Calculated properties

HSE predicts that Rb4Na2(O2)3 (Immm) has a calculated least direct gap of 3.62 eV. HSE predicts that tetragonal KCdSb (P4/nmm, no. 129) has a calculated least direct gap of 0.37 eV. HSE06+D3 predicts that CuSi2I3 (P-3m1) has a calculated least direct gap of 1.36 eV, a density of 4.89 g/cm³ and an energy above competing phases of 83 meV/atom. HSE predicts that Li2Se2 (P63/mmc) has a calculated least direct gap of 1.09 eV. HSE predicts that double perovskite Cs2KBiF6 has a calculated least direct gap of 6.44 eV, a density of 4.59 g/cm³ and an energy above competing phases of 6 meV/atom. HSE gives tetragonal Be2AuInTe4 (I-4, no. 82) a calculated least direct gap of 1.47 eV. HSE predicts that rhombohedral LiZn4P3 (R-3m, no. 166) has a calculated least direct gap of 1.83 eV. r²SCAN gives monoclinic Na2UTe2O10 (C2/m, no. 12) a calculated least direct gap of 2.44 eV. HSE predicts that Li2AcSbS4 (C2) has a calculated least direct gap of 1.97 eV, a density of 4.32 g/cm³ and an energy above competing phases of 51 meV/atom. HSE predicts that monoclinic Na2LiF3 (C2/m, no. 12) has a calculated least direct gap of 9.19 eV. HSE predicts that ilmenite-type cadmium titanium oxide has a calculated least direct gap of 4.75 eV. When CdTiO3 (R-3) is measured, the band gap is 3.98 eV (film, 125.07 nm, UV-Vis transmission). HSE gives cubic thorium ditelluride (Fm-3m, no. 225) a calculated least direct gap of 1.23 eV, a density of 7.63 g/cm³ and an energy above competing phases of 66 meV/atom.